DFT results

Within DFT-PBEsol, Cs2AgBiBr6 double perovskite (at p = 1.5 GPa) is found to have a hole mass (harmonic mean over directions) of 0.316 m_e.

HfO2 (space group P3121) was studied in AM05+U (remark: doubtful), where its hole mass (harmonic mean over directions) equals 2.006 m_e.

BaGa2Se2Te2 (space group #66) was studied in SCAN+rVV10, where its hole mass (harmonic mean over directions) equals 0.652 m_e.

Sn2SeTe (space group #8) (ε = +1% along [100], all other strain components zero) was studied in rev-vdW-DF2 (remark: doubtful: the gap is so narrow that the bands may be inverted), where its hole mass (harmonic mean over directions) equals 0.141 m_e.

C6HCl2N3O6 (space group #5) (at p = 1.5 GPa) was studied in DFT (LDA) (remark: doubtful), where its hole mass (harmonic mean over directions) equals 4.128 m_e.

Within DFT-PBEsol, Y2Si2S7 (space group C2/m) is found to have a hole mass (harmonic mean over directions) of 0.783 m_e, a shear modulus (Hill average) of 21.93 GPa, a Young's modulus (Hill average) of 57.48 GPa, a Poisson's ratio (Hill average) of 0.311 and a longitudinal speed of sound in a polycrystal of 5.232 km/s.

Within WC, ZnAlInS2Te2 (space group C2) is found to have a hole mass (harmonic mean over directions) of 0.290 m_e.

Within r²SCAN+D3(BJ), SeO2Cl2 (space group #43) (at p = 8 GPa) (remark: doubtful) is found to have a hole mass (harmonic mean over directions) of 3.015 m_e.

Within DFT-PBEsol, Li2BaSnO4 (space group I-42m) (remark: doubtful) is found to have a hole mass (harmonic mean over directions) of 1.402 m_e.

Within DFT (r2SCAN), WSe2 (space group #187) (strained +3.6% in shear between [11-20] and [1-100]) is found to have a hole mass (harmonic mean over directions) of 0.935 m_e. Measurements on WSe2 (single layer, P63/mmc) find a hole mass of 0.54 m_e (monolayer, film, ARPES).

C6Cl2N2S4 (space group #14) (+2.4% equibiaxial strain in (001)) was studied in r²SCAN+D4 (remark: doubtful), where its hole mass (harmonic mean over directions) equals 3.488 m_e.

Hf2Sn3S10 (space group #12) was studied in MS-PBEl, where its hole mass (harmonic mean over directions) equals 0.811 m_e.

Within DFT (r2SCAN), Ga2Sc3N5 (space group #12) (+1% equibiaxial strain in (010)) is found to have a hole mass (harmonic mean over directions) of 0.480 m_e, an energy relative to the unstrained cell of 2.565 meV/atom and a mean in-plane stress, positive in tension of 3.950 GPa.

In3Al4P4As3 (space group #160) was studied in DFT (r2SCAN), where its hole mass (harmonic mean over directions) equals 0.265 m_e.

Within TM, CsAlAsH (space group #156) (+1.6% equibiaxial strain in (0001)) is found to have a hole mass (harmonic mean over directions) of 1.206 m_e, an energy relative to the unstrained cell of 3.215 meV/atom and a mean in-plane stress, positive in tension of 1.356 GPa.

Within rSCAN, Ca2Ga2O5 (space group Ima2) (+2% biaxial strain in the (001) plane) (remark: doubtful) is found to have a hole mass (harmonic mean over directions) of 1.057 m_e.

C5H5NTe3 (space group P-1) was studied in DFT (LDA) (remark: doubtful: the gap is so narrow that the bands may be inverted), where its hole mass (harmonic mean over directions) equals 0.981 m_e.

CsSrP (space group P4/nmm) was studied in DFT-PBEsol, where its hole mass (harmonic mean over directions) equals 0.958 m_e, its shear modulus (Hill average) equals 8.85 GPa, its Young's modulus (Hill average) equals 23.21 GPa, its elastic constant C11 equals 39.51 GPa and its elastic constant C12 equals 6.38 GPa.

MgGeO3 (space group #11) (uniaxially strained by +3% along [010]) was studied in DFT (r2SCAN), where its hole mass (harmonic mean over directions) equals 3.113 m_e.

Within DFT (LDA), C6H5IN2 (space group #2) (remark: doubtful) is found to have a hole mass (harmonic mean over directions) of 2.791 m_e.

Within HSE06+D3(BJ), C6H14N4O4Te2 (space group #2) (remark: doubtful) is found to have a hole mass (harmonic mean over directions) of 1.440 m_e.

Within DFT (r2SCAN), Nb4Ir4Ga2BiSb (space group #82) (strained +2.25% in shear between [110] and [001]) is found to have a hole mass (harmonic mean over directions) of 0.465 m_e, an energy relative to the unstrained cell of 2.464 meV/atom and a shear stress of 1.821 GPa.

Within AM05, Li4CuBr5 (space group #160) (uniaxially strained by +2% along [11-20]) is found to have a hole mass (harmonic mean over directions) of 1.363 m_e.

RbHg2GaTe4 (space group #23) was studied in DFT (LDA) (remark: doubtful), where its hole mass (harmonic mean over directions) equals 0.710 m_e.

AuNCO (space group #63) (at p = 8 GPa) was studied in r²SCAN+D3(BJ) (remark: doubtful), where its hole mass (harmonic mean over directions) equals 0.563 m_e.

Within DFT (r2SCAN), TeF6 (space group #229) (at p = 6 GPa) (remark: doubtful) is found to have a hole mass (harmonic mean over directions) of 4.641 m_e.

SrPbIn2Al2Te8 (space group #89) was studied in mBJ, where its hole mass (harmonic mean over directions) equals 0.696 m_e.

In3Ga5Se5S3 (space group #156) (-1.5% equibiaxial strain in (0001)) was studied in rev-vdW-DF2, where its hole mass (harmonic mean over directions) equals 0.272 m_e, its energy relative to the unstrained cell equals 3.868 meV/atom and its mean in-plane stress, positive in tension equals -1.568 GPa.

Within DFT-PBEsol, Zn2Sc3AlO8 (space group #166) (at the lattice parameters of Zn2Ga3AlO8) is found to have a hole mass (harmonic mean over directions) of 0.915 m_e.

Within DFT-PBEsol, KLi2AcBi2 (space group #164) is found to have a hole mass (harmonic mean over directions) of 0.181 m_e.

ZnSiPAs (space group #9) was studied in PBEsol+D3(BJ), where its hole mass (harmonic mean over directions) equals 0.215 m_e.

Within r²SCAN+D3(BJ), C8H4N2S2 (space group P21/c) is found to have a hole mass (harmonic mean over directions) of 2.678 m_e.